First-principles data

At the HSE06+D3 level, hexaindium heptasulfide (In6S7) (P21/m) shows a lattice constant a of 9.004 Å, a lattice constant b of 3.850 Å, a lattice constant c of 16.915 Å and a cell angle β of 101.48 degrees. Measurements on it find a = 9.088 Å (on the paper's own axes).